Simulation summary

| crystal | symmetry | theory | bulk elastic modulus [GPa] | measured |
|---|---|---|---|---|
| gadolinium calcium oxyborate | Cm, #8 | r²SCAN+D3 | 111 | - |
| ZrSiS | P4/nmm | PBE0 | 142 | bulk modulus 141 GPa (tetragonal PbFCl-type, high-pressure synchrotron XRD) |
| khatyrkite (copper dialuminide) | - | vdW-DF3-opt2 | 100 | bulk modulus 117 GPa (powder, equation of state fit) |
| cubic BaF2 | Fm-3m | PBEsol, Reuss's bound at 300 K, on the crystal relaxed again in that | 57 | bulk modulus 56.9 GPa (fluorite, ultrasonics) |
| lead bromofluoride | P4/nmm, #129 | vdW-DF2, Reuss's bound, as under hydrostatic pressure | 29 | - |
| melilite-type dicalcium magnesium disilicate | - | PBE | 85 | bulk modulus 93.5 GPa (powder, synchrotron X-ray diffraction) |
| chalcopyrite-type zinc silicon phosphide | - | BLYP | 72 | bulk modulus 97.5 GPa (powder) |
| BiPdLa | F-43m, #216 | HSE06 | 76 | - |
| EuPO4 | P21/c | HSE06+D3 | 132 | bulk modulus 127 GPa (polycrystal) |
| InZr<sub>2</sub>C MAX phase | - | rev-vdW-DF2 | 124 | bulk modulus 127 GPa (211 MAX phase, hexagonal, powder, high-pressure XRD in DAC) |
| CuSiO<sub>3</sub>·H<sub>2</sub>O | R-3, #148 | r²SCANh | 102 | - |
| HT-LCO | - | HSEsol, Reuss's bound, as under hydrostatic pressure | 169 | bulk modulus 149.2 GPa |
| L12 FeNi3 | Pm-3m | revPBE | 182 | - |
| 3C-silicon carbide | - | LDA | 230 | bulk modulus 227 GPa (3C, Raman) |
| neighborite (sodium magnesium fluoride) | - | PET-MAD, Reuss's bound at 300 K, on a structure that the potential relaxed and DFT didn't | 72 | bulk modulus 75.6 GPa (single crystal, Brillouin scattering) |
| wurtzite aluminum nitride | - | PET-MAD, Reuss's bound at 300 K, on a structure that the potential relaxed and DFT didn't | 185 | bulk modulus 194 GPa (4-coordinated) |
| rock-salt SrTe | Fm-3m | B3LYP | 32 | bulk modulus 40 GPa (powder, high-pressure X-ray diffraction) |
| α-hafnium | - | PET-MAD, Reuss's bound at 300 K, on a structure that the potential relaxed and DFT didn't | 80 | bulk modulus 109 GPa |
| zinc blende boron phosphide | F-43m, #216 | AM05 | 168 | bulk modulus 173 GPa (zinc blende, elastic measurements) |
| CuAs2O4 | P42/mbc | MS2 | 28 | - |
| C49 zirconium disilicide | - | r²SCANh | 134 | - |
| LaCOB | Cm, #8 | optB86b-vdW | 100 | - |
| cubic chromium mononitride | - | vdW-DF3-opt2 | 266 | bulk modulus 257 GPa (powder, 300 K, synchrotron X-ray diffraction in a large-volume press) |
| LiLuF4 | I41/a | optB86b-vdW | 89 | bulk modulus 85 GPa (tetragonal I4_1/a, Birch-Murnaghan fit to experimental P-V data) |
| β-AgI | P63mc | optB86b-vdW | 30 | bulk modulus 24 GPa (β) |
| rhombohedral bismuth | - | LDA | 44 | bulk modulus 31.5 GPa (I) |
| Ni | Fm-3m | PBE+D3 | 219 | bulk modulus 180 GPa (fcc, approximate value) |
| ceria (CeO2) | Fm-3m | PBEsol, Reuss's bound at 300 K, on the crystal relaxed again in that | 183 | bulk modulus 230 GPa (fluorite, pressure derivative 4, diamond anvil cell compression) |
| KI | Fm-3m | optB86b-vdW | 13 | bulk modulus 12.4 GPa (NaCl type, mean cation polyhedral modulus, equals crystal's by symmetry) |
| Ca4Al6WO16 | I-43m | PBE | 82 | Ca4Al6WO16 (sodalite type): bulk modulus 59 GPa |
| B1 rubidium fluoride | - | r2SCAN | 30 | bulk modulus 26.2 GPa (NaCl structure, 298 K, adiabatic) |
| A15 V3Ge | Pm-3n | PET-OMat, Reuss's bound at 300 K, on a structure that the potential relaxed and DFT didn't | 157 | bulk modulus 169.2 GPa (298 K, adiabatic) |